compound  space group  case  theory  remark  calculated E<sub>g</sub> (direct) [eV]  observed
SnTi<sub>2</sub>Pb<sub>3</sub>O<sub>9</sub>  Pm  +1.5% biaxial strain in the (001) plane  r²SCAN  -  2.535  -
B<sub>4</sub>P<sub>3</sub>N  P-43m  -  LDA  -  0.586  -
GaIn<sub>2</sub>P<sub>2</sub>As  Imm2  -  HSEsol  -  1.312  -
W<sub>2</sub>AlLiO<sub>8</sub>  P2  -  PBE  -  3.146  -
Ag<sub>4</sub>ClI<sub>3</sub>  P3m1  +3% shear strain between [1-100] and [0001]  HSE06@PBE  -  2.032  -
tungsten(VI) oxide (WO<sub>3</sub>)  P4/nmm  -  PBE0@PBE  doubtful: the k-mesh, or the interpolation on it, may be too coarse  2.805  WO3 (P21/c): smallest direct gap = 3.5 eV (direct optical gap, photoelectrochemical)
TiSnPb<sub>2</sub>O<sub>6</sub>  R3m  -  HSE06  -  4.088  -
HfMg<sub>4</sub>SiO<sub>8</sub>  C2/m  +1% uniaxial strain along [010]  revPBE  -  3.431  -
Ti<sub>5</sub>SiC<sub>6</sub>  P31m  on the lattice of Sn5SiC6  r²SCAN  -  1.390  -
Ti<sub>2</sub>AlLiO<sub>6</sub>  Pmm2  -  SCAN  -  3.448  -
As<sub>3</sub>N<sub>5</sub>  Imm2  +1.2% biaxial strain in the (100) plane  LDA  -  1.706  -
Al<sub>4</sub>PAs<sub>3</sub>  Pmm2  -  r²SCANh  -  2.247  -
disilicon dinitride oxide (Si<sub>2</sub>N<sub>2</sub>O)  Cmc2<sub>1</sub>  -  GW (G₀W₀@PBE)  -  7.090  -
Al<sub>3</sub>YO<sub>6</sub>  R3  -  HSE06@PBE  -  6.716  -
Hg<sub>2</sub>Cd<sub>5</sub>SeTe<sub>6</sub>  Imm2  -  PBE  doubtful: the gap is so narrow that the bands may be crossed or inverted  0.059  -
PdNaCsI<sub>2</sub>Br<sub>4</sub>  I-4m2  at 3 GPa  PBE  doubtful: the gap is so narrow that the bands may be crossed or inverted  0.418  -
scandium chloride (ScCl<sub>3</sub>)  R-3  +4.5% biaxial strain in the (0001) plane  GW (G₀W₀@PBE)  -  6.763  -
Zn<sub>2</sub>SSe  P-4m2  -  HSE06  -  2.627  -
SnTiBa<sub>2</sub>O<sub>6</sub>  Pmm2  -  HSE06  -  4.034  -
Zr<sub>3</sub>Si<sub>3</sub>N<sub>8</sub>  P-6  on the lattice of Ge3Si3N8  HSE06@PBE  doubtful: a control may not isolate what it is meant to, or may not be quite as described  2.115  -
HgZn3SeTe3  P3m1  at 3 GPa  PBE  doubtful: the gap is so narrow that the bands may be crossed or inverted  0.019  -
SnSiC2  P63mc  -0.5% uniaxial strain along [0001]  B3LYP  -  3.563  -
alpha-silicon nitride  P31c  +3% biaxial strain in the (0001) plane  r²SCAN  -  4.686  unstrained Si3N4 (P31c): optical gap = 5.6 eV (powder, diffuse reflectance edge)
TiHf<sub>3</sub>O<sub>8</sub>  I-42m  -  B3LYP  -  5.364  -